compound, symmetry, case, method, remark, theoretical VBM–CBM gap [eV], expt.
A15 V₃Ge, Pm3̄n, -, HISS, -, 0.00, "band gap = 0 eV (a metal, no gap)"
barium zinc oxysulfide, P6₃mc, -, HSE, -, 3.60, "BaZnOS (Cmcm): band gap = 3.9 eV (powder, diffuse reflectance)"
Ga4 Rh3 Ru1, P4/mmm, -, r²SCAN, -, 0.00, -
Mo1 S1 Se3 Ti1, P3m1, -0.8% biaxial strain in the (0001) plane, HISS, doubtful, 0.32, -
Ca6 O8 Sn1, Fm3̄m, at 3 GPa, mTASK, -, 5.77, -
ordered Mg₀.₂Hg₀.₈Te, R3m, -, HISS, -, 0.62, -
F6 Ga1 Tl1, R3̄, -, DFT-LDA, -, 2.94, -
Ag1 Co1 Te4, P2/m, at 1 GPa, HSE, -, 0.00, -